First-principles data

Within HSE, a Sb-on-Se substitution (Sb_{Se}) in chalcopyrite CuInSe2 (substitution level 1/16) is found to have a computed largest energy gap near the Fermi level of 0.308 eV and a computed ε(lowest unoccupied) − ε(highest occupied) of 0.000 eV. Experimentally, undoped CuInSe2 (chalcopyrite, I-42d) has a band gap of 1.04 eV (300 K).
Within r²SCAN0, a Rh-on-Si substitution (Rh_{Si}) in wurtz-stannite MgCu2SiSe4 (substitution level 1/4) (remark: doubtful) is found to have a computed largest energy gap near the Fermi level of 1.466 eV.
Se substituting for O (site 2 of 2) in orthorhombic LaGaO3 in Pnma (1 in 24) was studied in HSE (remark: doubtful: the cells may differ in a second way, such as a distortion that only some of them made, so their differences needn't come from the stated change), where its computed largest energy gap near the Fermi level equals 4.207 eV and its computed ε(lowest unoccupied) − ε(highest occupied) equals 4.207 eV. Experiment gives undoped LaGaO3 (orthorhombic perovskite, Pnma) a band gap of 4.4 eV.
Within HSE, a Ni-on-Au substitution (Ni_{Au}) in tetragonal TaRuAu in I4mm, tetragonal (substitution level 1/9) is found to have a computed largest energy gap near the Fermi level of 0.245 eV and a computed ε(lowest unoccupied) − ε(highest occupied) of 0.000 eV.
Within LDA, a neutral Ge interstitial (Ge_{i}) in trigonal RbGeO6I in P312, trigonal (supercell size: 27 atoms) (remark: doubtful: the result may have an error that comes from the set-up or the analysis) is found to have a computed largest energy gap near the Fermi level of 1.504 eV.
Neutral H at an interstitial site (H_{i}) in rhombohedral Ag3PO4 in R3c, rhombohedral (supercell size: 32 atoms) was studied in HLE16, where its computed largest energy gap near the Fermi level equals 1.886 eV and its computed ε(lowest unoccupied) − ε(highest occupied) equals 0.000 eV.
A Ge-on-P substitution (Ge_{P}) in tetragonal ordered In0.25Ga0.75P0.5As0.5 in P-4m2, tetragonal (substitution level 1/8) was studied in GGA-PBEsol, where its computed largest energy gap near the Fermi level equals 0.440 eV and its computed ε(lowest unoccupied) − ε(highest occupied) equals 0.000 eV.
A Hf-on-Y substitution (Hf_{Y}) in rhombohedral Sr2YSbO6 in R-3, rhombohedral (14.3% Hf doping) was studied in GGA-PBEsol, where its computed largest energy gap near the Fermi level equals 3.773 eV and its computed ε(lowest unoccupied) − ε(highest occupied) equals 0.000 eV.
A neutral Zn vacancy (next to 3 Se and 1 Te) in Zn3Se2Te in C222 (24-atom cell) was studied in AM05, where its computed largest energy gap near the Fermi level equals 1.132 eV and its computed ε(lowest unoccupied) − ε(highest occupied) equals 0.000 eV.
Within HSE, a Bi-on-Se substitution (Bi_{Se}) (next to 2 Mo and 1 Zr) in a sheet of ZrMoSe4 (substitution level 1/24) (remark: doubtful: a missing or small moment may come from starting with too little spin, or none) is found to have a computed largest energy gap near the Fermi level of 0.295 eV and a computed ε(lowest unoccupied) − ε(highest occupied) of 0.000 eV.
A Hg-on-Na substitution (Hg_{Na}) in tetragonal KNa2VO4 in I-42m, tetragonal (substitution level 1/8) was studied in CAM-B3LYP (remark: doubtful), where its computed largest energy gap near the Fermi level equals 3.947 eV.
Within DD-PBE0, a neutral missing Cd atom (v_{Cd}) in tetragonal CdO in I4/m, tetragonal (supercell size: 24 atoms) (remark: doubtful) is found to have a computed largest energy gap near the Fermi level of 0.790 eV. Experimentally, undoped CdO (phase not stated) has a band gap of 0.84 eV (100 K, indirect, thermoreflectance).
Within HSE, a Ga-on-Al substitution (Ga_{Al}) in monoclinic Ca3Al2P4 in C2/c, monoclinic (substitution level 1/8) is found to have a computed largest energy gap near the Fermi level of 1.910 eV and a computed ε(lowest unoccupied) − ε(highest occupied) of 1.910 eV.
A neutral In-on-Sb antisite in Sr2InSbO6 in P21/c (40-atom cell) was studied in r²SCAN, where its computed largest energy gap near the Fermi level equals 2.573 eV and its computed ε(lowest unoccupied) − ε(highest occupied) equals 0.000 eV. In experiments on Sr2InSbO6 (P21/c), the optical gap is 4.0 eV (roughly, leaving aside a weak absorption at lower energies, at room temperature, by diffuse reflectance, on a powder).
Within LDA, wurtz-stannite Cu2ZnSiS4 is found to have a computed largest energy gap near the Fermi level of 1.223 eV and a computed ε(lowest unoccupied) − ε(highest occupied) of 1.223 eV. In the lab, Cu2ZnSiS4 (Pmn21) shows an optical gap of 3.25 eV (orthorhombic wurtz-stannite, optical band edge).
Within r²SCAN, an O-on-Se substitution (O_{Se}) in chalcopyrite AgAlSe2 (substitution level 1/16) is found to have a computed largest energy gap near the Fermi level of 1.708 eV and a computed ε(lowest unoccupied) − ε(highest occupied) of 1.708 eV. As measured, undoped AgAlSe2 (I-42d) has a band gap of 2.7 eV (powder, diffuse reflectance).
Within TPSS, rhombohedral La2O3 in R-3, rhombohedral is found to have a computed largest energy gap near the Fermi level of 3.923 eV and a computed ε(lowest unoccupied) − ε(highest occupied) of 3.923 eV. Measurements on La2O3 (hexagonal, P-3m1) find a band gap of 5.8 eV.
Within DSH, orthorhombic ordered KTa0.5Nb0.5O3 in Imm2, orthorhombic is found to have a computed largest energy gap near the Fermi level of 4.424 eV and a computed ε(lowest unoccupied) − ε(highest occupied) of 4.424 eV. Measurements on KTa0.5Nb0.5O3 (alloy) find a band gap of 3.6 eV.
Within r²SCAN, AgCuF6 in R-3 is found to have a computed largest energy gap near the Fermi level of 1.020 eV.
Within r²SCAN, a Ga-on-Co substitution (Ga_{Co}) in monoclinic Pb2CoTeO6 in C2/m, monoclinic (substitution level 1/4) (remark: doubtful: the moment doesn't fit the electron count, so bands are partly filled on this k-mesh) is found to have a computed largest energy gap near the Fermi level of 0.497 eV and a computed ε(lowest unoccupied) − ε(highest occupied) of 0.000 eV.
Within HSE, a P-on-S substitution (P_{S}) (next to 1 Ti and 2 Zr) in a sheet of ordered Zr0.75Ti0.25S2 (substitution level 1/24) is found to have a computed largest energy gap near the Fermi level of 1.289 eV and a computed ε(lowest unoccupied) − ε(highest occupied) of 0.000 eV.
Within DSH, a neutral Fe-on-Ca antisite defect (Fe_{Ca}) in double perovskite Ca2FeSbO6 (supercell size: 40 atoms) (remark: not the ground state; doubtful) is found to have a computed largest energy gap near the Fermi level of 3.734 eV.
A neutral missing S atom (v_{S}) (3-fold site) in monoclinic AlPS4 in C2/m, monoclinic (supercell size: 48 atoms) was studied in HISS, where its computed largest energy gap near the Fermi level equals 3.192 eV and its computed ε(lowest unoccupied) − ε(highest occupied) equals 3.192 eV.
Neutral H at an interstitial site (H_{i}) in orthorhombic Fr2CdSe2 in Ibam, orthorhombic (supercell size: 30 atoms) was studied in r²SCAN, where its computed largest energy gap near the Fermi level equals 1.096 eV and its computed ε(lowest unoccupied) − ε(highest occupied) equals 1.096 eV.
A Te-on-Sb substitution (Te_{Sb}) in monoclinic ordered GaAs0.6Sb0.4 in Cm, monoclinic (substitution level 1/6) was studied in HSE, where its computed largest energy gap near the Fermi level equals 0.567 eV and its computed ε(lowest unoccupied) − ε(highest occupied) equals 0.000 eV. Experiment gives GaAs0.6Sb0.4 (alloy, F-43m) a band gap of 0.95 eV (298 K, E0 transition; flash-evaporated films and bulk samples, optical measurement).
A neutral B-on-P antisite defect (B_{P}) in tetragonal B2NP in P-4m2, tetragonal (supercell size: 64 atoms) was studied in GFN1-xTB (tight binding) (remark: doubtful), where its computed largest energy gap near the Fermi level equals 2.266 eV.
orthorhombic Na2NiO2 in Cmc2_1, orthorhombic was studied in r²SCANh, where its computed largest energy gap near the Fermi level equals 2.848 eV and its computed ε(lowest unoccupied) − ε(highest occupied) equals 2.848 eV.
A neutral missing Zn atom (v_{Zn}) (site 5 of 8) in monoclinic ordered ZnS0.375Te0.625 in Pm, monoclinic (supercell size: 32 atoms) was studied in HSE (remark: doubtful: the run may have ended in a false, metastable or unconverged electronic or spin state), where its computed largest energy gap near the Fermi level equals 1.478 eV and its computed ε(lowest unoccupied) − ε(highest occupied) equals 0.000 eV.
Within r²SCAN+D3(BJ), triclinic RbHSeO4 in P1, triclinic is found to have a computed largest energy gap near the Fermi level of 4.685 eV and a computed ε(lowest unoccupied) − ε(highest occupied) of 4.685 eV.
Within HSE, a P-on-Te substitution (P_{Te}) in orthorhombic Y2Se2Te in Immm, orthorhombic (substitution level 1/7) (remark: doubtful) is found to have a computed largest energy gap near the Fermi level of 1.200 eV.
A neutral Al-on-Mg antisite defect (Al_{Mg}) in low cordierite Mg2Al4Si5O18 (supercell size: 58 atoms) was studied in HSE, where its computed largest energy gap near the Fermi level equals 6.502 eV and its computed ε(lowest unoccupied) − ε(highest occupied) equals 0.000 eV.
Within Hartree-Fock, monoclinic MgZn5S4Se2 in Cm, monoclinic is found to have a computed largest energy gap near the Fermi level of 9.688 eV and a computed ε(lowest unoccupied) − ε(highest occupied) of 9.688 eV.